{"formula": "CuAsN2", "sg": "I-42d, #122", "xc": "PET-OMAD-S (machine-learned potential)", "elastic stiffness constant C44 [GPa]": 80.83, "Poisson's ratio νH in the Hill approximation": 0.326, "polycrystalline longitudinal sound velocity [km/s]": 6.306, "shear sound speed (polycrystalline) [km/s]": 3.203, "Debye temperature ΘD from the average sound velocity [K]": 478.0}
{"formula": "Mg2CdBr6", "sg": "C2/m, #12", "xc": "PET-OMat-S+D3(BJ) (machine-learned potential)", "bulk modulus K [GPa]": 20}
{"formula": "NaTaO2", "sg": "P63/mmc, #194", "xc": "DFT-LDA", "remark": "without LO-TO splitting", "highest Γ-point phonon frequency [1/cm]": 676}
{"formula": "Hf3TiSe5Te3", "sg": "P3m1", "case": "+0.8% uniaxial strain along [1-100]", "xc": "DFT-LDA", "remark": "doubtful", "average DOS within approximately ±0.4 eV of the Fermi level [states/eV per atom]": 0.306}
{"formula": "Ba2AuP", "sg": "R3m, #160", "xc": "LC-ωPBE+SOC", "calculated smallest direct gap [eV]": 5.373, "Hill shear modulus [GPa]": 13.33, "Young's modulus (Voigt–Reuss–Hill average) [GPa]": 33.94, "elastic stiffness constant C11 [GPa]": 47.45, "elastic stiffness constant C12 [GPa]": 18.60, "elastic stiffness constant C13 [GPa]": 13.67}
{"formula": "CdZn6Se7", "sg": "R3m, #160", "case": "(0001) in-plane biaxial strain of -0.75%", "xc": "HSE06 hybrid DFT", "perpendicular strain ε⊥ along the (0001) normal [%]": 0.486}
{"formula": "V3B4", "sg": "Immm", "xc": "DFT (PBEsol)", "V/N [A^3/atom]": 8.3, "experiment": "volume = 8.62 Å³/atom (295 K, diffraction)"}
{"formula": "C14H10Cl4FeO2S7", "sg": "P-1, #2", "xc": "r2SCAN+D3(BJ)", "V/N [A^3/atom]": 14.2, "experiment": "volume = 14.71 Å³/atom (296 K, diffraction)"}